DFT results

SrMg2Bi2 (No. 164) was studied in r2SCAN, where its shear modulus (VRH average) equals 25.28 GPa, its VRH-averaged elastic modulus E equals 61.68 GPa, its elastic stiffness coefficient c11 equals 72.75 GPa, its elastic stiffness coefficient c12 equals 22.14 GPa and its elastic stiffness coefficient c13 equals 19.01 GPa.
Within PBE, SbTe3 (No. 160) (at a pressure of 4 GPa) is found to have a N(E) within ~0.2 eV of EF of 0.615 states/eV per atom and an average Fermi velocity of 8.223 10⁵ m/s.
Pb4Sn2P2O13 (No. 44) was studied in revTPSS (remark: doubtful: it includes the strain energy of another functional's geometry), where its heat of formation equals -1.5 eV atom⁻¹.
Experiment gives unstrained GeO2 (P42/mnm) a volume of 9.20 Å³/atom (diffraction). argutite (germanium dioxide) (+3% biaxial strain parallel to (001)) was studied in PBE, where its volume per atom equals 10 Å³/atom.